Experiment gives unstrained LaRhSi3 (I4mm) a band gap of 0 eV (a metal, no gap). According to DFT-PBE, LaRhSi3 (space group I4mm) (on the lattice of LaRhGe3) has a theoretical band gap of 0.00 eV. At the PBE0 level, tetragonal InScN2 (space group P-4m2) (using the InGaN2 cell parameters) shows a theoretical band gap of 3.31 eV. As measured, CdGeAs2 (I-42d) has a band gap of 0.57 eV. At the DFT-PBE level, chalcopyrite cadmium germanium diarsenide (space group I-42d) shows a theoretical band gap of 0.00 eV. At the PBE+D3 level, trigonal Ga2AlP3 (space group P3m1) shows a theoretical band gap of 1.69 eV. In the lab, unstrained NaBr (Fm-3m) shows a band gap of 7.1 eV. At the DFT-PBEsol level, rock salt sodium bromide (space group Fm-3m) (+3% biaxial strain parallel to (111)) shows a theoretical band gap of 3.83 eV. In the lab, unstrained SrTe (Fm-3m) shows a smallest direct gap of 3.6 eV (optical spectroscopy). At the DFT (LDA) level, rock-salt SrTe (space group Fm-3m) (+2.4% biaxial strain in the (110) plane, other dimensions held) shows a theoretical band gap of 1.87 eV. According to HSE06@PBE, trigonal AlBN2 (space group P3m1) has a theoretical band gap of 5.56 eV. When unstrained Ba2N (R-3m) is measured, the band gap is 0 eV (metallic, no gap). At the DFT-PBEsol level, Ba2N (space group R-3m) (+2.25% shear strain between [11-20] and [0001]) shows a theoretical band gap of 0.00 eV. In the lab, Ag (Fm-3m) at ambient pressure shows a band gap of 0 eV (a metal, no gap). At the DFT (LDA) level, Ag (metallic silver) (under 15 GPa pressure) shows a theoretical band gap of 0.00 eV. In the lab, unstrained RuSi (P213) shows a band gap of 0.26 eV (electrical transport). At the DFT-PBE level, CsCl-type ruthenium monosilicide (space group Pm-3m) (+0.75% [110] uniaxial strain) shows a theoretical band gap of 0.00 eV. As measured, BN (hexagonal, P63/mmc) has a band gap of 6.4 eV (approximate). According to GW (G0W0@PBE), BN (space group Fmm2) has a theoretical band gap of 4.96 eV. Measurements on TiO2 (I41/amd) find a band gap of 3.2 eV (anatase, bulk value). At the PBE0 level, anatase titanium(IV) oxide shows a theoretical band gap of 4.38 eV. In the lab, RbF (rock salt, Fm-3m) at ambient pressure shows a band gap of 10.3 eV (mostly low-temperature values). According to GW (G0W0@PBE), rock salt rubidium fluoride (under 1 GPa pressure) has a theoretical band gap of 9.13 eV. At the HSE06@PBE level, tetragonal GaAl2As3 (space group I-4m2) shows a theoretical band gap of 2.02 eV. At the r2SCAN+D3(BJ) level, cubic K2S (dipotassium monosulfide) (space group Fm-3m) (under 4 GPa pressure) shows a theoretical band gap of 3.19 eV. At the DFT-PBEsol level, rock salt titanium(IV) carbide (space group Fm-3m) (+1.2% biaxial strain parallel to (001)) shows a theoretical band gap of 0.00 eV. Measurements on unstrained Ga2PAs (alloy, F-43m) find a band gap of 2.0 eV (300 K). At the DFT-r2SCAN level, Ga2PAs (space group R-3m) (on the lattice of Al2PAs) shows a theoretical band gap of 0.00 eV. When InP (F-43m) is measured, the band gap is 1.34 eV (cubic, 293 K). At the GW (G0W0@LDA) level, zinc-blende InP (space group F-43m) shows a theoretical band gap of 1.24 eV. According to GW (G0W0@PBE), ScAl2N3 (space group P3m1) (on the lattice of GaAl2N3) has a theoretical band gap of 4.02 eV. In experiments on unstrained Ti2AlC (MAX phase, P63/mmc), the band gap is 0 eV (a metal, no gap). At the DFT-r2SCAN level, H-phase Ti2AlC (-2% biaxial strain parallel to (0001)) shows a theoretical band gap of 0.00 eV. In the lab, NbSiAs (P4/nmm) shows a band gap of 0 eV (PbFCl type, a metal, no gap). According to DFT (LDA), tetragonal NbSiAs (space group P4/nmm) has a theoretical band gap of 0.00 eV. At the HSE06@PBE level, B1 magnesium monosulfide shows a theoretical band gap of 3.90 eV. At the DFT-PBE level, rhombohedral BeZnSe2 (space group R3m) (+1.5% biaxial strain parallel to (0001)) shows a theoretical band gap of 2.33 eV. In experiments on Mg0.5Zn0.5O (alloy), the band gap is 4.5 eV (film, metastable solid solution). According to r2SCAN+D3(BJ), hexagonal MgZnO2 (space group P-6m2) (-2% biaxial strain parallel to (0001)) has a theoretical band gap of 2.00 eV.